According to r2SCAN+U, V3O5 [Cmcm] has a bulk modulus B of 199 GPa. Experiment gives V3O5 (phase not stated) a bulk modulus of 269 GPa (single crystal, isothermal, linear P-V fit to 5.5 GPa, static compression).

At the r²SCAN level, ordered Sr0.5Ca0.5CO3 [R-3, no. 148] shows a bulk modulus B of 75 GPa.

At the r²SCAN level, Fe2HfSi2 [Pbcm, no. 57] shows a bulk modulus B of 171 GPa.

According to r2SCAN+U, CuO [R-3c, no. 167] has a bulk modulus B of 121 GPa.

According to r2SCAN+U, MgO6Sn2V [R3, no. 146] has a bulk modulus B of 165 GPa.

At the r²SCAN level, Rh3Si5Y2 [C2/c, no. 15] shows a bulk modulus B of 157 GPa.

At the r²SCAN level, BBe4P [I4_1/amd, no. 141] shows a bulk modulus B of 130 GPa.

According to r2SCAN+U, Ba2NiO6Se [P6_3mc, no. 186] has a bulk modulus B of 106 GPa.

According to r²SCAN, ordered Sc1.5In1.5NOF10 [P-1, no. 2] has a bulk modulus B of 38 GPa.

At the r2SCAN+U level, Co2FeO6Sb [Pna2_1, no. 33] shows a bulk modulus B of 171 GPa.

At the r2SCAN+rVV10 level, BaPbSn [P-3m1, no. 164] shows a bulk modulus B of 36 GPa.

According to r2SCAN+U, AlBFeO4 [Pnma, no. 62] has a bulk modulus B of 188 GPa.

According to r2SCAN+rVV10, FHg2I [P-42_1m, no. 113] has a bulk modulus B of 26 GPa.

At the r2SCAN+rVV10 level, Hg5Pd4Te [P-4m2, no. 115] shows a bulk modulus B of 98 GPa.

At the r2SCAN+rVV10 level, Br2O5 [P21/c] shows a bulk modulus B of 17 GPa.

According to r2SCAN+U, CoFe2O4 [Imma, no. 74] has a bulk modulus B of 193 GPa. Measurements on CoFe2O4 (alloy, Fd-3m) find a bulk modulus of 176.1 GPa (synchrotron X-ray diffraction in He or Ne).

At the r²SCAN level, Al5C5V2 [P6_3/mmc, no. 194] shows a bulk modulus B of 177 GPa.

According to r2SCAN+U, O19Sr8V6 [C2, no. 5] has a bulk modulus B of 141 GPa.

At the r2SCAN+U level, Mo2O5 [C2/m, no. 12] shows a bulk modulus B of 20 GPa.

According to r²SCAN, Ti3CdC2 [R-3m] has a bulk modulus B of 140 GPa.

At the r2SCAN+U level, CrFe3O6 [Ia-3, no. 206] shows a bulk modulus B of 207 GPa.

At the r²SCAN level, Ho4Os7Si6 [Im-3m, no. 229] shows a bulk modulus B of 192 GPa.

According to r²SCAN, O6ReTi2 [P4_2/mnm, no. 136] has a bulk modulus B of 253 GPa.

According to r²SCAN, B2FeMn4Si [I4/mcm, no. 140] has a bulk modulus B of 182 GPa.

According to r²SCAN, Ge5Mn2Ti4 [Ibam, no. 72] has a bulk modulus B of 120 GPa.

According to r2SCAN+rVV10, MgO3Te [R-3, no. 148] has a bulk modulus B of 40 GPa.

At the r²SCAN level, As2CoFePd2 [P-4m2, no. 115] shows a bulk modulus B of 137 GPa.

According to r²SCAN, CoFe7Nb8Sb8 [F-43m, no. 216] has a bulk modulus B of 179 GPa.

According to GGA-PBEsol, Fe2NbSn [Fm-3m, no. 225] has a bulk modulus B of 196 GPa.

According to GGA-PBEsol, GaMn2 [I4/mmm, no. 139] has a bulk modulus B of 199 GPa.

At the r²SCAN level, GeMgO3 [R-3c, no. 167] shows a bulk modulus B of 108 GPa. When GeMgO3 (ilmenite, R-3) is measured, the bulk modulus is 195 GPa (powder, isothermal, diamond anvil cell XRD).

At the r²SCAN level, Bi2Cd5O8 [I4/mmm, no. 139] shows a bulk modulus B of 130 GPa.